DFT results

compound	space group	case	method	remark	result	measured
LuSc3Os8	P3m1	-	PBEsol	-	density of electronic states g(E) within roughly 0.4 eV on either side of the Fermi level 0.898 states/eV per atom; LuOs2–ScOs2 mixing energy (P63/mmc endmembers as reference) 1.578 meV atom⁻¹	-
rhombohedral TiHfNi2O6	R3	-	r2SCAN	-	transverse acoustic velocity v_T in polycrystalline form 3.438 km/s; Debye temperature (elastic) 521.2 K	-
RuIr	C2/m	-	PBEsol	-	unit cell dimension a 8.906 Å; length of lattice vector b 2.683 Å; unit-cell parameter c 4.652 Å; D_calc 17.79 g/cc; average distance from each atom to its closest neighbor 2.668 Å; β (conventional cell) 99.99 degrees	-
Cd2GaTaP4	Pmm2	Si substituting for P (next to 2 Cd and 2 Ta), 1 in 16	PBEsol	-	total spin moment m_s of the cell 0.925 Bohr magnetons; maximum local spin moment 0.104 Bohr magnetons	-
orthorhombic Cu5Ni	Cmmm	(010) slab, t_film = 21.2 Å	optB88-vdW	-	density of electronic states g(E) within roughly 0.2 eV on either side of the Fermi level 0.384 states/eV per atom	-
monoclinic PtSnS4	P2/m	isolated sheet, thickness 1 layer	PBE+D3(BJ)	-	ionization potential (IP) 6.1 eV	-
rhombohedral tin diiodide (SnI2)	R-3m	-	LDA	-	compression modulus 17 GPa	-
In3AlGa2P3As3	Cm	(010) surface, 12.2 Å film	HSE06@PBE	-	theoretical E_gap 1.6 eV	-
orthorhombic La2BC3	Amm2	-	SevenNet-0 (machine-learned potential)	-	Hill shear modulus 27.89 GPa; Hill-averaged Young's modulus 75.67 GPa; highest Gamma-point phonon wavenumber of the calculated cell 1737 1/cm; VRH Poisson's ratio 0.357; polycrystalline longitudinal sound velocity 4.940 km/s; transverse acoustic velocity v_T in polycrystalline form 2.331 km/s	-
tin(IV) sulfide (SnS2)	-	isolated sheet	HSE06	-	electron affinity 4.8 eV	-
hexagonal AlCrNbC	P6_3mc	Ge atom occupying a C lattice site, 1 in every 8 substituted	PBE	-	density of electronic states g(E) within roughly 0.4 eV on either side of the Fermi level 0.620 states/eV per atom	-
orthorhombic AlGaIn3P5	Imm2	-	PBEsol	without LO-TO splitting	highest phonon wavenumber at q = 0 (without LO–TO splitting) 419 1/cm	-
rhombohedral CdBe3S3Se	R3m	(11-20) slab, t_film = 9.0 Å	PBE	-	electron affinity 3.6 eV	-
orthorhombic GeSnO4	Cmmm	(010) slab, t_film = 6.6 Å	rev-vdW-DF2	-	ionization potential (IP) 7.9 eV	-
FeB-type zirconium monogermanide	-	(010) slab, t_film = 7.9 Å	PBE	-	average distance from each atom to its closest neighbor 2.656 Å; film thickness measured between the outermost atomic centers 6.124 Å; shortest interatomic distance 2.585 Å	-
TiSi2-type titanium digermanide	-	(010) slab, t_film = 6.4 Å	PBEsol	-	density of electronic states g(E) within roughly 0.2 eV on either side of the Fermi level 0.532 states/eV per atom	-
orthorhombic SnPbS2	Amm2	(010) slab, t_film = 4.1 Å	r2SCAN	-	E_surf 0.2 J/m2	-
CuPt-type Ga2AsSb	-	(11-20) slab, t_film = 4.2 Å	PBEsol	-	electron affinity 3.8 eV	-
BiSbTe3	-	Pb atom occupying a Sb lattice site in a sheet, 25% Pb-doped, at an in-plane biaxial strain of +3%	LDA	-	electron work function 5.5 eV	-
hexagonal-diamond Ge	P63/mmc	(0001) surface, 16.8 Å film, hydrogen-capped	PBE	-	electron work function 4.3 eV	-
orthorhombic Ge2N2O	Cmc2_1	-	PBE	-	volume per atom 14 Å3/atom	volume = 13.68 Å³/atom (diffraction)
trigonal Mg3S2Se	P-3m1	P atom occupying a Se lattice site, 1 in every 4 substituted	MACE-MPA-0+D3(BJ) (machine-learned potential)	-	substitution energy E_sub 2.0 eV	-
orthorhombic Bi2Ba8AsP	Amm2	-	MACE-MPA-0 (machine-learned potential)	-	highest Gamma-point phonon wavenumber of the calculated cell 123.7 1/cm	-
cubic PbZn	Pm-3m	(110) slab, t_film = 12.9 Å	PBE	-	average distance from each atom to its closest neighbor 3.105 Å; film thickness measured between the outermost atomic centers 10.15 Å; shortest interatomic distance 3.072 Å	-
rhombohedral GeBiSbSe4	R3m	isolated sheet, thickness 1 layer	LDA	-	E_form -0.3 eV atom⁻¹	-
orthorhombic TiHfN2	Pmmn	(010) slab, t_film = 8.8 Å	PW91	doubtful: it includes the strain energy of another functional's geometry	E_surf 1.3 J/m2	-
hexagonal CuLa3GeSe7	P6_3	neutral Se-site vacancy (site 3 of 3), 24-atom supercell, referenced to the pure elements	PBE	-	E_f 1.4 eV	-
monoclinic BiSb3Se2Te4	Pm	isolated sheet, number of layers: 2	LDA	doubtful	electron affinity 4.5 eV	-
Bi3SbSe2Te4	Pm	-	MACE-MPA-0+D3(BJ) (machine-learned potential)	without LO-TO splitting	highest phonon wavenumber at q = 0 (without LO–TO splitting) 174 1/cm	-
monoclinic SnVS2Se2	C2/m	-	PBE	-	theoretical E_gap 0.0 eV	-
tetragonal CdHf	P4/nmm	-	PBEsol	doubtful	Fermi velocity averaged over the Fermi surface 4.525 10⁵ m/s	-
orthorhombic B6P4SbAs	C222	-	GFN1-xTB (tight binding)	-	compression modulus 153 GPa	-